Compound; Space group; Case; measured; Theory; Remark; top zone-centre optical mode [cm-1]
Ti2Mo2VN5; I4mm, no. 107; -; -; PET-OMat-S (machine-learned potential); without LO-TO splitting; 650
TaSTe; -; 2D sheet, +1% biaxial strain in its plane; -; SevenNet-0 (machine-learned potential); without LO-TO splitting; 253
K2OsCl5Br; I4mm, no. 107; -; -; SevenNet-l3i5 (machine-learned potential); without LO-TO splitting; 315
AgCuCl2; P3m1; +2.4% biaxial strain in the (0001) plane; -; AM05; without LO-TO splitting; 237
WS2; -; sheet, +0.5% uniaxial strain along a shortest lattice vector; -; Stillinger-Weber (force field); without LO-TO splitting; 486
K2Na2OI2; I4/mmm; -; -; GGA-PBEsol; without LO-TO splitting; 384
HfS2; -; 2D sheet; -; PBE+D3(BJ); without LO-TO splitting; 321
GaBP2; P3m1, no. 156; -; -; PET-MAD-S 1.6 (machine-learned potential); without LO-TO splitting; 714
ordered Al0.75In0.25As; P-43m, no. 215; on the lattice of InGa3As4; -; r2SCAN meta-GGA; without LO-TO splitting; 368
4H-Ge; P6_3/mmc, no. 194; +1% biaxial strain in the (0001) plane; unstrained Ge (diamond type, Fd-3m): highest zone-centre phonon 301 cm⁻¹ (Raman scattering); GFN1-xTB (tight binding); without LO-TO splitting; 217
TaN; P63mc; -; -; PET-MAD-S 1.6 (machine-learned potential); without LO-TO splitting; 700
wurtzite MgTe; -; -3% biaxial strain in the (0001) plane; -; GGA-PBEsol; without LO-TO splitting; 278
2H-GaSb; -; +1% biaxial strain in the (0001) plane, other dimensions held; unstrained GaSb (zinc blende, F-43m): highest zone-centre phonon 225.6 cm⁻¹ (Raman scattering); PET-OMAD-S+D3(BJ) (machine-learned potential); without LO-TO splitting; 219
rutile PbO2; -; -; highest zone-centre phonon 653 cm⁻¹ (Raman); PET-MAD-S 1.6 (machine-learned potential); without LO-TO splitting; 637
BaCaTi2O6; Fm-3m, no. 225; +3% biaxial strain in the (110) plane; -; rigid-ion Morse (force field); without LO-TO splitting; 796
kalininite (ZnCr2S4); -; -1.5% uniaxial strain along [001], other dimensions held; -; GGA-PBE; without LO-TO splitting; 374